Simulation summary

monoclinic Zn4Au2Sr3 [C2/m]; r2SCAN meta-GGA; field gradient Vzz (Au): 26.9 ×10²¹ V/m²; field gradient's asymmetry (Au): 0.17; quadrupole coupling size (Au): 356 MHz; highest NQR line (Au): 179 MHz
Ni2IrAu [P4/mmm], 193Ir Mössbauer spectrum; r2SCAN meta-GGA; quadrupole splitting (Ir): 0.30 mm/s; field gradient Vzz (Ir): 1.92 ×10²¹ V/m²; field gradient's asymmetry (Ir): 0.00
monoclinic AuBaSbTe3 [P21/m]; r²SCAN+rVV10; field gradient Vzz (Au): 5.59 ×10²¹ V/m²; field gradient's asymmetry (Au): 0.93
tetragonal Ga2InAg3Se6 [I-4]; HSE06 with spin–orbit coupling; undoped Seebeck coefficient (600 K): -758 μV/K
tetragonal ZnAuPt6 [P4/mmm]; r2SCAN meta-GGA; field gradient Vzz (Au): 1.02 ×10²¹ V/m²; field gradient's asymmetry (Au): 0.00; quadrupole coupling size (Au): 13.4 MHz; highest NQR line (Au): 6.71 MHz
rhombohedral Sb2S3 [R-3m]; HSE06 with spin–orbit coupling; undoped Seebeck coefficient with scattering by density of states (300 K): -906 μV/K
tetragonal Ga2Ir2NiCoTi2 [P-4m2]; r2SCAN meta-GGA; field gradient's asymmetry (Ni): 0.00; quadrupole coupling size (Ni): 0.172 MHz; highest NQR line (Ni): 0.086 MHz
hexagonal Ga9Ir2Ca [P6/mmm], Ir-193 Moessbauer spectrometry; r2SCAN meta-GGA; quadrupole splitting (Ir): 0.71 mm/s; field gradient Vzz (Ir): 4.61 ×10²¹ V/m²; field gradient's asymmetry (Ir): 0.00
HfTi5 [P-62m]; r2SCAN meta-GGA; electrons outside the atoms per formula unit: 0.31
monoclinic PtPd4Ti2 [C2/m]; r2SCAN meta-GGA; field gradient Vzz (Pt): -29.9 ×10²¹ V/m²; field gradient's asymmetry (Pt): 0.26
tetragonal IrLa2Ca2 [P4/mmm]; r2SCAN meta-GGA; quadrupole coupling size (Ir): 723 MHz; highest NQR line (Ir): 361 MHz
monoclinic CrZr2Si2 [C2/m]; r²SCAN with spin–orbit coupling; orbital moments (spins along b, Cr): -0.019 μB; orbital moments (spins along [1 0 0.93], Cr): -0.016 μB
tetragonal VZnAgO4 [I-4], silicon dopant on a vanadium site, chemical potential limit: equilibrium with host decomposition phases; r²SCAN with HSE06 band edges (remark: further charges may be stable); formation energy with Fermi level at valence band top (charge 0): 1.25 eV; formation energy with Fermi level at valence band top (charge -1): 2.65 eV
WNiRh6 [C2/m]; r2SCAN meta-GGA; Curie temperature: 65 K; mean field temperature: 79 K; Curie Weiss temperature: 79 K; magnon bandwidth: 76 meV; spin wave stiffness: 316 meV Å²; exchange stiffness: 0.92 pJ/m
LiI [Fm-3m]; DFT-LDA (remark: without LO-TO splitting); top optical phonon: 169 cm⁻¹ [measured: LiI (Fm-3m): highest zone-centre phonon 144 cm⁻¹ (film, far-infrared transmission)]
WS2 [P-6m2], electrons; r²SCAN with spin–orbit coupling (remark: The undoped crystal's own electrons and holes change the coefficient by 10 μV/K or more up to 10¹⁸ per cm³ at 900 K, and the second set's often at heavier doping and lower temperature too. Those values hang on the gap, and on giving electrons and holes the same relaxation time. r2SCAN usually makes a gap too narrow. HSE06 gives these bands a gap of 1.59 eV); highest power factor over relaxation time (with a coefficient of at least 100 microvolt per K, 300 K): 21 ×10¹⁰ W/(m K² s)
orthorhombic Al9Au2Sr3 [Immm], Au-197 Moessbauer spectrometry; r2SCAN meta-GGA; quadrupole splitting (Au): 0.99 mm/s; field gradient Vzz (Au): 8.41 ×10²¹ V/m²; field gradient's asymmetry (Au): 0.83
orthorhombic Al5O3N3 [Pmm2]; r2SCAN meta-GGA (remark: signs depend on the cell's orientation); electrons' part of the Pockels coefficient (r13): 0.06 pm/V; electrons' part of the Pockels coefficient (r23): -0.03 pm/V; electrons' part of the Pockels coefficient (r51): 0.06 pm/V; electrons' part of the Pockels coefficient (r42): -0.03 pm/V
monoclinic TiCrAgS4 [P2/m]; r2SCAN meta-GGA; Neel temperature: 32 K; mean field temperature: 59 K; Curie Weiss temperature: 25 K; fastest magnon speed: 2.4 km/s
orthorhombic CuPdRhMn [Pma2]; r²SCAN with spin–orbit coupling; orbital moments (spins along b, Mn): 0.019 μB; orbital moments (spins along b, Rh): -0.006 μB; orbital moments (spins along b, Pd): 0.001 μB; orbital moments (spins along a, Mn): 0.020 μB; orbital moments (spins along a, Rh): 0.012 μB; orbital moments (spins along a, Pd): 0.003 μB
monoclinic ZnBaB2O5 [C2]; r2SCAN meta-GGA; rms displacement at 298 K (Ba, a): 0.100 Å; rms displacement at 298 K (Ba, b): 0.103 Å; rms displacement at 298 K (Ba, c): 0.098 Å; rms displacement at 298 K (Zn, a): 0.089 Å; rms displacement at 298 K (Zn, b): 0.082 Å; rms displacement at 298 K (Zn, c): 0.149 Å
cubic Sn3Ga4Sr11 [Fm-3m]; r2SCAN meta-GGA; mean Bader charge (Sr): 1.16 e; mean Bader charge (Ga): -1.29 e; mean Bader charge (Sn): -2.55 e
tetragonal ZnFe9Ge2 [I4/mmm]; r2SCAN meta-GGA; Young's modulus: 114 GPa; universal anisotropy index: 7.8
Ta2FeGa3 [P63/mmc]; r²SCAN with spin–orbit coupling; magnetic anisotropy constant: -0.13 MJ/m³; magnetic anisotropy energy: -0.070 meV per magnetic atom